Computed values

Within r²SCAN+rVV10, CsTlCl3 (P21/c) is found to have a ρ_calc of 4.39 g cm⁻³, a signed distance to the hull of all other phases (positive above) of 13 meV/atom and an atomisation energy per atom of 3.04 eV/atom.

Within DFT-r2SCAN, SrCdSn (P63mc) is found to have an enthalpy of formation of -0.63 eV/atom.

Fe2CuNaO4 (P-3m1) was studied in r²SCAN+U, where its net spin moment equals 0.00 Bohr magnetons per atom.

Within r²SCAN+rVV10, yellow-phase RbSnI3 (Pnma) is found to have a V/N of 43.0 Å³/atom. When it is measured, the volume is 41.84 Å³/atom (diffraction).

Within DFT-PBE, GaCaRbF6 (F-43m) is found to have a V/N of 16.6 Å³/atom.

VNbCrO6 (P4_2nm) was studied in r²SCAN+U, where its maximum on-site magnetic moment equals 2.39 Bohr magnetons, its spontaneous magnetization equals 0.49 T and its energy change from FM to the most stable non-FM ordering equals 13 meV per magnetic atom.

MnCr2Si6 (Immm) was studied in DFT-PBE, where its enthalpy of formation equals -0.35 eV/atom.

LuSb3F12 (Cm) (gap: HSE06, wavelength: 589, thickness: 500) was studied in r²SCAN+D3 with independent particles and HSE06's gap, at 589 nm, where its real part of the refractive index at 589 nm (provided the direct gap exceeds the photon energy) equals 1.70 and its refractive-index anisotropy Δn at 589 nm (when below the direct energy gap) equals 0.066.